Compound, Symmetry, System, experimental value, Method, Computed energy band gap [eV]
intermetallic Fe2Mn, "P-3m1, trigonal", -, -, DFT (PBEsol), 0.0
Hf2Ge (hafnium germanide), "I4/mcm, tetragonal", "ε_[001] = +1%, uniaxial", "unstrained Hf2Ge (I4/mcm): band gap = 0 eV (metallic, no gap)", HSE12s+SOC, 0.0